Simulation summary

PET-OMAD-S (machine-learned potential) run on W2Nb2Si3Ge [Pmm2] finished: volume = 15.4 Å³/atom
GGA-PBEsol run on Sr2AlTaO6 [P4/mmm, no. 123] finished: volume = 12.0 Å³/atom
GGA-PBE run on AlIn [P4/mmm, no. 123], +1.5% uniaxial strain along [001] finished: volume = 22.3 Å³/atom
SevenNet-l3i5+D3(BJ) (machine-learned potential) run on Sn3GeSi2N8 [Pm] finished: volume = 13.8 Å³/atom
PBE+D3(BJ) run on TaPtS4 [P2/m, no. 10] finished: volume = 19.1 Å³/atom
LDA run on Ga6Se7 [P2_1/m, no. 11], at 8 GPa finished: volume = 18.5 Å³/atom
PET-OMat-S (machine-learned potential) run on Sr2MoCrO6 [P4/mmm, no. 123] (remark: not the ground state) finished: volume = 12.7 Å³/atom
PET-MAD-S 1.6 (machine-learned potential) run on Hf2Nb2VC5 [R3m, no. 160], at 4.5 GPa finished: volume = 11.1 Å³/atom
GGA-PBE run on MgZn2O3 [Cm, no. 8] finished: volume = 12.3 Å³/atom
GFN1-xTB (tight binding) run on Ti4CN3 [Pm-3m, no. 221], +1% uniaxial strain along [110] finished: volume = 9.4 Å³/atom
GGA-PBE run on Hf2Ti2C3N [R-3m, no. 166], +1.5% uniaxial strain along [0001] finished: volume = 11.3 Å³/atom
PBE+U run on NaNiW2O8 [P-3m1] finished: volume = 15.7 Å³/atom
PET-OMat-S (machine-learned potential) run on Ti2Fe4SnC [P4/mmm], at 8 GPa finished: volume = 11.5 Å³/atom
SevenNet-0 (machine-learned potential) run on ScMnNi2P2 [Pmn2_1, no. 31], +1% biaxial strain in the (001) plane finished: volume = 12.9 Å³/atom
PET-MAD-S 1.6 (machine-learned potential) run on β-NiZn [Pm-3m] finished: volume = 11.5 Å³/atom; vs experiment: volume 12.30 Å³/atom (diffraction)
PET-MAD-S 1.6 (machine-learned potential) run on Sr2TiTaO6 [P4/mmm, no. 123], -0.75% biaxial strain in the (001) plane finished: volume = 12.4 Å³/atom
PET-OMAD-S (machine-learned potential) run on HfO2 [P6_422, no. 181], at 1 GPa finished: volume = 21.7 Å³/atom; vs experiment: HfO2 (P21/c) at ambient pressure: volume 11.53 Å³/atom (diffraction)
MACE-MPA-0 (machine-learned potential) run on TiVSn2S8 [C2/m, no. 12] finished: volume = 21.9 Å³/atom
non-SCC DFTB (tight binding) run on SiO2 [C222_1, no. 20], -4.5% biaxial strain in the (100) plane finished: volume = 12.5 Å³/atom; vs experiment: unstrained SiO2 (C2221): volume 15.08 Å³/atom (diffraction)
EAM (force field) run on Fe2CoPd5 [P4/mmm], +1.5% biaxial strain in the (100) plane finished: volume = 13.9 Å³/atom
GGA-PBEsol run on CdZnSe2 [R3m, no. 160] finished: volume = 25.1 Å³/atom
GGA-PBEsol run on CoHfF6 [Fm-3m, no. 225] finished: volume = 16.1 Å³/atom
LDA run on AuCu5Cl6 [R3, no. 146] (remark: doubtful: it relaxed to a cell whose proportions differ from the given one's by over 8%) finished: volume = 17.5 Å³/atom
PET-OMat-S (machine-learned potential) run on Pt4B3 [C2/c] finished: volume = 12.3 Å³/atom
GGA-PBEsol run on Zr4Al2CN [P-3m1, no. 164] finished: volume = 16.6 Å³/atom
LDA run on InAlP2 [R-3m, no. 166] finished: volume = 18.0 Å³/atom
SevenNet-0 (machine-learned potential) run on PtCoAl2 [P4/mmm, no. 123] finished: volume = 13.1 Å³/atom
SevenNet-l3i5 (machine-learned potential) run on Ba2ScNbO6 [P4/mmm, no. 123] finished: volume = 14.6 Å³/atom
GGA-PBE run on Dy2MnFe4Ge8 [P-3m1, no. 164] finished: volume = 15.8 Å³/atom
rSCAN run on Hg4GeS6 [Cc, no. 9], +1.5% biaxial strain in the (001) plane finished: volume = 24.8 Å³/atom
RPBE run on t-ZrO2 finished: volume = 11.8 Å³/atom; vs experiment: volume 11.16 Å³/atom (diffraction)
r²SCAN+rVV10 run on Ti2ZnSn [Pmmm], at 4.5 GPa finished: volume = 16.4 Å³/atom